At the HSE level, In4S4TeSe (space group #12) shows a computed smallest valence-to-conduction band gap at the same k-point of 0.715 eV.

At the r²SCAN level, ZnPb3Se4 (space group #123) shows a computed Eg of 0.2 eV.

According to r2SCAN+rVV10, MgGeZn2O4 (space group #25) has an E_f of -1.7 eV atom⁻¹.

As measured, unstrained MgKF3 (Pm-3m) has a thermal conductivity of 10 W/(m K) (295 K). According to GGA-PBEsol, perovskite MgKF3 (under +1.12% shear between [001] and [110]) has a lowest zone-centre optic mode frequency (negative when imaginary) of 143.5 1/cm, a κl,avg (300 K) of 6.109 W/mK and a lattice thermal conductivity (κxx + κyy + κzz)/3 at 300 K with one isotope per element of 6.158 W/mK.